* Li2SrBi2 [P4/nmm]: DFT (r2SCAN) spin polarisation of the current, negative for the minority spin 0.00 %, lowest plasma frequency of any direction 0.76 eV, highest plasma frequency of any direction 5.81 eV, resistivity times mean free path 25.1 10⁻¹⁶ Ω m², resistivity times mean free path, along the best axis 17.0 10⁻¹⁶ Ω m², resistivity times mean free path, along the worst axis 460.9 10⁻¹⁶ Ω m²
* SrThN2 [R-3m]: DFT (r2SCAN) electronic permittivity 6.90, lowest optical vibration at Γ 85 cm⁻¹, highest vibration at Γ, with the longitudinal shift 526 cm⁻¹
* lepidocrocite (FeO2H) [#63]: r²SCAN+U volume 9 Å³ per atom [measured: volume 9.26 Å³/atom (diffraction)]
* SiTeS [#14], temperature: 600, bands: hse06, doping: 19: Boltzmann transport at a constant relaxation time (r²SCAN's bands fitted to HSE06's, with spin-orbit coupling) Seebeck coefficient with 10¹⁹ electrons per cm³ at 600 K from the bands alone -464 μV/K, conductivity mass with 10¹⁹ electrons per cm³ at 600 K 0.85 mₑ, complexity factor with 10¹⁹ electrons per cm³ at 600 K 3.2, peak power factor with electrons at 600 K for 10 fs 29.9 μW/(cm K²), peak power factor with electrons at 600 K for 10 fs along the best axis 44.7 μW/(cm K²), ratio of the best axis's peak power factor with electrons at 600 K to the worst axis's at that doping 10.3
* tantalum cobalt silicide Ta2CoSi2 [#12]: DFT (r2SCAN) volume 14 Å³ per atom
* Sr-Pd-Ga compound SrPdGa3 [#63]: r²SCAN, with independent particles film's extinction coefficient k at 193 nm 1.81, film's refractive index n at 193 nm 1.12
* Nb-Rh compound Nb7Rh [#166]: linear response in r²SCAN electron-phonon coupling λ in r2SCAN, with any correction for spin-orbit coupling 0.47
* defect chalcopyrite Ga2ZnS4 [#82], temperature: 300, grain: 20, mass of: S, mass: 67.0: Boltzmann equation in the hybrid HSE06, with S's mass set to 67 mean lattice thermal conductivity in grains of 20 nm at 300 K by the Boltzmann equation in HSE06, with one element's mass changed 2.43 W/(m K)